{"formula": "rutile MoO₂", "xc": "DFT (PBEsol)", "atomic volume [Å³/atom]": 11.3, "lab value": "volume 11.02 Å³/atom (diffraction)"}